r2SCAN+rVV10 predicts that Er2AsBr2 (P-3m1, no. 164) has a volume of 27 Å³ per atom.
r²SCAN predicts that AgLi2F4 (P21/c, no. 14) has a volume of 11 Å³ per atom.
r²SCAN gives MnNiSm2O6 (P21/c, no. 14) a volume of 11 Å³ per atom.
r2SCANh predicts that Ca8ZrTi7Te8O48 (P312) has a volume of 13 Å³ per atom.
r²SCAN predicts that AlFeSc (Amm2, no. 38) has a volume of 16 Å³ per atom.
r²SCAN gives Ta3C2 (P-3m1, no. 164) a volume of 13 Å³ per atom.
r²SCAN gives Be2MgP2 (P-3m1, no. 164) a volume of 14 Å³ per atom.
r2SCAN+U predicts that Pt2AlCrO8 (Immm) has a volume of 10 Å³ per atom.
r2SCAN+rVV10 predicts that BiAu (Pmma, no. 51) has a volume of 25 Å³ per atom.
r2SCANh predicts that MgBi12Sr7O38 (R3, no. 146) has a volume of 16 Å³ per atom.
r2SCAN+rVV10 gives Sc2MgO (R-3m) a volume of 17 Å³ per atom.
r2SCAN+U predicts that Li3W4O24P5 (Cc, no. 9) has a volume of 13 Å³ per atom.
r2SCAN+rVV10 gives Al15FeSb12As4 (R3m, no. 160) a volume of 27 Å³ per atom.
r²SCAN gives TiNb6Mo3 (C2/m) a volume of 17 Å³ per atom.
r2SCAN+rVV10 predicts that PtCd7Hg8Te8Se8 (P1, no. 1) has a volume of 31 Å³ per atom.
r2SCAN+rVV10 predicts that BiCa3O (Pm-3m, no. 221) (treated as non-magnetic) has a volume of 22 Å³ per atom.
r²SCAN predicts that TcZr3 (Immm, no. 71) has a volume of 21 Å³ per atom.
r²SCAN gives AlNi2Lu2 (Immm, no. 71) a volume of 17 Å³ per atom.
r²SCAN gives HfCa2O4 (Pbam, no. 55) a volume of 13 Å³ per atom.
r2SCAN+rVV10 gives Ba2BiSb2 (Immm) a volume of 37 Å³ per atom. Measurements on Ba2BiSb2 (Immm) find a volume of 36.55 Å³/atom (293 K, diffraction).
r2SCAN+rVV10 predicts that ZnBa3O4 (Pnma, no. 62) has a volume of 17 Å³ per atom.
r²SCAN gives diamond (C) a volume of 6 Å³ per atom. Measurements on it find a volume of 5.67 Å³/atom (313 K, diffraction).
HSE gives chalcopyrite MgSiSb2 a volume of 30 Å³ per atom.
r²SCAN predicts that Sn2CuCoZr2 (I-42d, no. 122) has a volume of 19 Å³ per atom.